Calculations on the (012) surface of FeB2O4 (space group P21/c) with DFT (r2SCAN) (remark: perhaps lowered by a distortion) yield a surface energy σ of 0.97 J/m^2. Calculations on δ-Ni2Al3(0001) surface (space group P-3m1) (no spin) with DFT (r2SCAN) yield a surface energy σ of 1.86 J/m^2. With r2SCANh, we obtain for Ba3In4Bi4 (space group C2/m) a magnetic moment per atom of 0.00 μB per atom. With G0W0 from r2SCAN, with the vacuum from r2SCAN, we obtain for tetragonal Ba2TiSi2O8(100) surface (space group P4bm) (remark: a learned potential puts a cut that couldn't be used 0.09 J/m² lower) a depth of the G0W0 conduction band minimum below the vacuum level at the most stable surface of 1.02 eV and an ionisation energy of the most stable surface (G₀W₀) of 8.09 eV. Calculations on orthorhombic Mg2ZnO3(110) surface (space group Cmc21) with r2SCAN+rVV10 yield a semilocal IP of 6.28 eV and an EA (semi-local DFT) of 3.14 eV. With DFT (r2SCAN), we obtain for orthorhombic MnGaAl3 (space group Imma) a largest local moment of 2.29 μ_B, a magnetisation μ0M of 0.00 T, a magnitude of the spin polarization at the Fermi level of 0.00 % and an energy change from FM to the most stable non-FM ordering of -52 meV per magnetic atom. Calculations on cubic Pb8Ti7GeO24 (space group Pm-3m) with hybrid DFT (HSE06) yield a heat of formation of -2.21 eV atom⁻¹. With hybrid DFT (HSE06), we obtain for triclinic In(SeO3)(OH) (space group P-1) a magnetic moment per atom of 0.00 μB per atom. Calculations on Hf14ZrNbO32 (space group P1) with DFT (r2SCAN) yield a bulk modulus B0 of 212 GPa. Calculations on Ir3Cu (space group R-3m) with DFT (r2SCAN) yield an energy cost of the most favourable interchange of two atoms of different species of 0.74 eV. In experiments on Mo3Te4 (R-3), the volume is 24.94 Å³/atom (293 K, diffraction). With DFT (r2SCAN), we obtain for Chevrel-phase Mo3Te4 an average volume per atom of 26.4 Å³/atom. Calculations on triclinic Sc17RuMo3O36 (space group P1) with DFT (r2SCAN) yield a bulk modulus B0 of 175 GPa. Calculations on Mg3Al14O24 (space group Cm) with a fit to the RPA's screening (on r2SCAN's bands) yield a screening wavenumber of 1.46 Å⁻¹. With RPBE, we obtain for hexagonal ZrAgCd(11-20) surface (space group P63/mmc) (slab: large) a F adsorption energy (RPBE) of -1.94 eV. Calculations on orthorhombic NaY4Se5 (space group Immm) with DFT (r2SCAN) yield a bulk modulus B0 of 70 GPa. Calculations on CaTb2Se4 (space group Pnma) with r2SCAN+rVV10 (remark: 4f moments left out) yield a magnetic moment per atom of 0.00 μB per atom. With DFT (r2SCAN), we obtain for tetragonal Mn2Fe5Al(100) surface (space group I4/mmm) a surface energy σ of 2.14 J/m^2. In experiments on CdGa2S4 (I-4), the band gap is 3.44 eV (298 K, direct; nature of gap disputed, absorption). Calculations on defect chalcopyrite cadmium thiogallate with G0W0 from r2SCAN yield a calculated G₀W₀ quasiparticle band gap of 3.78 eV. Calculations on monoclinic MoSb2(10-1) surface (space group C2/m) with DFT (r2SCAN) yield a workfunction of 4.75 eV. With a hydrogen-like model (on r2SCAN's band mass), we obtain for Li(Zn) in tetragonal ordered Cd0.5Zn0.5SiAs2 (space group I-4) (remark: a hydrogen-like estimate) an acceptor transition level relative to the valence band maximum of 0.03 eV and an ionization energy of the deepest defect level, measured from the nearer band edge of 0.03 eV. With DFT (r2SCAN), we obtain for cubic MoSi (space group P213) a shear modulus G of 126 GPa and a Young's modulus of 319 GPa. Calculations on Co3OsO8 (space group Immm) with DFT (r2SCAN) yield an average volume per atom of 9.1 Å³/atom. With DFT (r2SCAN), we obtain for Zn24NbV15O64 (space group Cm) a heat of formation of -2.16 eV atom⁻¹. With DFT (r2SCAN), we obtain for cubic LiRu3Al4 (space group Im-3m) (species: O2) a −ΔE_rxn for O2 uptake of 11.70 eV per molecule and an O2 mass uptake (step 1) of 1.5 %. With DFT (r2SCAN), we obtain for neutral V(Si) in tetragonal ordered Ge0.75Si0.25 (space group P-4m2) a vacancy-induced change in total magnetic moment of 0.00 μ_B. Calculations on USb2O6 (space group C2/m) with r2SCAN+U+rVV10 yield a magnetic moment per atom of 0.00 μB per atom. With DFT (r2SCAN), we obtain for orthorhombic DyMnGe (space group Pnma) (remark: 4f moments left out) a magnetic moment per atom of 0.00 μB per atom. Calculations on HfPtGe (space group Pnma) (elements: metals) with DFT (r2SCAN) yield an energy cost of the most favourable interchange of two atoms of different species of 2.38 eV. Calculations on hexagonal Zr2GeTe(10-10) surface (space group P63/mmc) with DFT (r2SCAN) yield a workfunction of 3.95 eV. Calculations on hexagonal FeInO3 with the RPA on the spins' coupling (on r2SCAN+U's orbitals) yield an energy of antiparallel relative to parallel spins in the random phase approximation of -194 meV per magnetic atom and an exchange coupling J through a single anion (RPA) of -48.5 meV. With r2SCAN+rVV10, we obtain for tetragonal ordered GaSb0.5As0.5(116) surface (space group I-42d) a surface energy σ of 0.87 J/m^2. With r2SCAN+rVV10, we obtain for orthorhombic CsDyMgTe3 (space group Cmcm) a bulk modulus B0 of 22 GPa.